At the WC level, tetragonal WPbLi2O6 [No. 83] (remark: doubtful: the gap is so narrow that the bands may be inverted) shows a hole eff. mass (directional harmonic avg.) of 1.780 m_0.
At the TPSS level, monoclinic SnCdO3 [No. 12] (under uniaxial strain of +2.4% in the [010] direction) (remark: doubtful) shows a hole eff. mass (directional harmonic avg.) of 2.278 m_0.
At the DFT-PBE level, wurtzite ZnS (ε = -3.6% along [11-20], all other strain components zero) shows a hole eff. mass (directional harmonic avg.) of 0.456 m_0. In experiments on unstrained ZnS (P63mc), the hole mass is 0.49 m_e (in the basal plane, top).
According to revPBE, TlPbI3 [Pm-3m] has a hole eff. mass (directional harmonic avg.) of 0.169 m_0, a Hill-averaged shear modulus G_H of 5.01 GPa, a Young's modulus (Voigt–Reuss–Hill average) of 13.30 GPa, a C11 of 30.31 GPa and a C12 of 4.23 GPa.
According to DFT-PBEsol, orthorhombic SnGeSi2O8 [No. 44] has a hole eff. mass (directional harmonic avg.) of 1.318 m_0.
According to DFT-PBE, a sheet of SnBrI has a hole eff. mass (directional harmonic avg.) of 1.080 m_0.
At the DFT-PBEsol level, orthorhombic ZrSi2O6 [No. 21] (remark: doubtful) shows a hole eff. mass (directional harmonic avg.) of 1.892 m_0.
At the DFT-r2SCAN level, HfNiSn [F-43m] (on the lattice of HfPdSn) shows a hole eff. mass (directional harmonic avg.) of 0.479 m_0 and a highest spin magnetic moment among all atomic sites of 0.000 μ_B.
According to DFT-PBE, rhombohedral AlInO3 [No. 161] (+1.5% (0001) biaxial strain, out-of-plane dimension fixed) (remark: doubtful) has a hole eff. mass (directional harmonic avg.) of 3.256 m_0.
At the DFT-PBEsol level, 14H-SiC [P3m1] (-0.8% biaxial strain in the (0001) plane) shows a hole eff. mass (directional harmonic avg.) of 0.745 m_0, a strain energy per atom of 2.911 meV/atom and a half-trace of the in-plane stress tensor (compression negative) of -4.929 GPa. Measurements on unstrained SiC (α, P63mc) find a hole mass of 1 m_e (weighted average).
According to DFT-r2SCAN, hexagonal SiSb2O7 [No. 176] (remark: doubtful) has a hole eff. mass (directional harmonic avg.) of 3.016 m_0.
At the GFN1-xTB (tight binding) level, gamma-Si3N4 [Fd-3m] (at 4 GPa) shows a hole eff. mass (directional harmonic avg.) of 0.902 m_0.
According to DFT-PBE, rhombohedral CuLaNCl [No. 160] (remark: doubtful) has a hole eff. mass (directional harmonic avg.) of 2.193 m_0.
According to DFT-PBEsol, Sc2In2GaN5 [R3m] (-1% biaxial strain in the (0001) plane) has a hole eff. mass (directional harmonic avg.) of 0.449 m_0, a strain energy per atom of 3.358 meV/atom and a half-trace of the in-plane stress tensor (compression negative) of -4.706 GPa.
According to PBE+D3(BJ), CuPt-type GaInP2 has a hole eff. mass (directional harmonic avg.) of 0.156 m_0.
According to DFT-PBEsol, GaScAl2O6 [R3] (-1.5% biaxial strain in the (0001) plane) has a hole eff. mass (directional harmonic avg.) of 1.610 m_0, a strain energy per atom of 6.909 meV/atom and a half-trace of the in-plane stress tensor (compression negative) of -7.407 GPa.